PBEsol gives NiCuAl2 in P4/mmm (-0.5% biaxial strain in the (100) plane) a volume of 12.2 Å³ per atom.
MACE-MPA-0 (machine-learned potential) gives RePdAs in No. 189 (remark: doubtful: it relaxed to a cell whose proportions differ from the given one's by over 8%; without LO-TO splitting) a highest zone-center phonon frequency of 233 cm⁻¹.
MACE-MPA-0+D3(BJ) (machine-learned potential) gives Td-TaIrTe4 (-1% biaxial strain in the (001) plane) an energy relative to the unstrained cell of 2.178 meV/atom and a mean in-plane stress, positive in tension of -1.364 GPa.
PBEsol gives PbCaSb4O12 in P-31m (+2% uniaxial strain along [1-100], other dimensions held) a theoretical band gap of 2.30 eV.
r²SCAN predicts that NbZrV2Si4 in No. 25 (at 4 GPa) has a theoretical band gap of 0.00 eV.
AM05 predicts that Cd3ZnSeTe3 in No. 160 has a formation energy of -0.33 eV per atom.
r²SCAN+D3(BJ) gives Sc3InN4 in No. 166 a mean electronic relative permittivity of 8.653 and a long-wavelength refractive index (mean over directions) of 2.942.
LDA predicts that WMoSe4 in No. 187 has an elastic constant C33 of 53.50 GPa, an elastic constant C44 of 21.52 GPa and a Poisson's ratio (Hill average) of 0.194.
PBEsol predicts that BaSrRuO4 in No. 107 (-4.5% biaxial strain in the (001) plane) has a strain normal to the (001) plane of 2.999 %.
r²SCAN predicts that CoZnCr4O8 in No. 216 has a mean electron effective mass of 1.85 electron masses.
SevenNet-l3i5 (machine-learned potential) gives InAlPSb in No. 156 (-2.4% biaxial strain in the (10-10) plane, other dimensions held) an energy relative to the unstrained cell of 12.48 meV/atom and a mean in-plane stress, positive in tension of -3.124 GPa.
MACE-MPA-0 (machine-learned potential) gives HfWSi in No. 216 (remark: without LO-TO splitting) a highest zone-center phonon frequency of 238 cm⁻¹.
r²SCAN gives Ge5Se2Te3 in No. 166 (at 0.5 GPa) a lattice constant a of 4.116 Å, a lattice constant c of 50.21 Å, a density of 6.113 g/cm³, a mean distance to the nearest neighbour of 2.895 Å, a shortest distance from Se to its first shell of neighbours of 2.834 Å and a longest distance from Se to its first shell of neighbours of 2.839 Å.
r²SCAN predicts that wurtzite AlSb in P63mc (-2.25% uniaxial strain along [0001]) has a mean transverse strain of 0.437 %.
SevenNet-l3i5 (machine-learned potential) gives AlB2-type HfB2 in P6/mmm a volume of 10.0 Å³ per atom. Experimentally, it has a volume of 9.90 Å³/atom (diffraction).
GW (G₀W₀@PBE) predicts that rock-salt SrO in Fm-3m (+2% uniaxial strain along [001], other dimensions held) has a theoretical band gap of 4.90 eV. Experiment gives unstrained SrO (Fm-3m) a band gap of 5.7 eV.